Within PW91, the (110) surface of TiRuO4 (I41md) (6.9 Å film) is found to have an electron work function of 6.49 eV.

Within HSE06@PBE, a BiSbSe<sub>3</sub>(100) slab (Pnma) (thickness t = 5.8 Å) is found to have an EA of 4.20 eV.

intermetallic SrCa<sub>3</sub>Mg<sub>8</sub> (P3m1) was studied in GGA-PBE, where its volume per atom equals 29.0 Å3/atom.

The (010) face of TiWSi<sub>4</sub> (titanium tungsten silicide) (Amm2) (thickness t = 5.0 Å) was studied in r²SCAN (remark: doubtful: it includes the strain energy of another functional's geometry), where its specific surface energy equals 1.95 J/m^2.

Within GGA-PBEsol, a zircon-type bismuth vanadate(110) slab (thickness t = 10.3 Å) is found to have a mean NN distance of 1.807 Å, a film thickness t from the outermost nuclear positions of 9.657 Å and a minimum distance between any two atoms of 1.666 Å.

Within MS2, ZnSnSSe (R3m) is found to have a CBM effective mass of 0.42 mₑ.

A V<sub>Sb</sub><sup>0</sup> center (site 5 of 7) in In<sub>8</sub>PSb<sub>7</sub> (P1) (supercell of 32 atoms) was studied in GGA-PBEsol (remark: doubtful), where its net magnetic moment of the simulation cell (spin only) equals 0.328 μ_B and its max. atomic spin moment m<sub>s</sub> equals 0.038 μ_B.

ε-Ag3Sn (Pmmn) was studied in PBE+D3 (remark: doubtful: it includes the strain energy of another functional's geometry), where its E<sub>f</sub> equals -0.03 eV atom⁻¹. When it is measured, the formation enthalpy is -16.8 kJ/mol (298 K).

A H<sub>i</sub><sup>0</sup> center in Hg<sub>4</sub>STe<sub>3</sub> (Pmm2) (32-atom host supercell, chemical potentials taken from the elemental phases) was studied in GGA-PBEsol (remark: doubtful), where its energy of formation equals 0.50 eV.

Within WC, CaF2-type nickel disilicide is found to have a DOS near E<sub>F</sub> (about ±0.4 eV) of 0.287 states/eV per atom.

Within GGA-PBE, intermetallic ZrNiAl (P-62m) is found to have an a-axis lattice constant of 6.881 Å, a c of 3.529 Å, a crystallographic density D<sub>x</sub> of 6.090 g cm⁻³, a mean NN distance of 2.587 Å and a minimum distance between any two atoms of 2.458 Å. As measured, it has a = 6.915 Å (X-ray diffraction).

Within PET-OMat-S (machine-learned potential), a Ta<sub>2</sub>AsP(11-20) slab (P-6m2) (thickness t = 5.0 Å) is found to have a specific surface energy of 1.84 J/m^2.

Within PW91, a V<sub>Sn</sub><sup>0</sup> center in perovskite barium stannate (supercell of 40 atoms) (remark: doubtful: the moment doesn't fit the electron count, so bands are partly filled on this k-mesh) is found to have a net magnetic moment of the simulation cell (spin only) of 3.338 μ_B and a max. atomic spin moment m<sub>s</sub> of 0.304 μ_B.

Nb<sub>2</sub>TiZrHf<sub>2</sub>N<sub>6</sub> (C2) was studied in GGA-PBEsol, where its crystallographic density D<sub>x</sub> equals 9.768 g cm⁻³, its mean NN distance equals 2.174 Å, its a-axis lattice constant equals 5.404 Å, its lattice constant b equals 9.451 Å, its c equals 5.399 Å and its conventional unit-cell parameter β equals 109.2 degrees.

A (0001)-oriented film of alumina (approx. thickness 9 Å, Ga instead of the outermost Al) was studied in RPBE, where its valence band maximum below the vacuum level equals 6.20 eV.

A Ge<sub>Al</sub> center (next to 6 Al, 2 Cu and 4 W) in intermetallic W<sub>2</sub>CuAl<sub>5</sub> (P4/mmm) (1 of 20 replaced) was studied in GGA-PBE, where its DOS near E<sub>F</sub> (about ±0.4 eV) equals 0.203 states/eV per atom.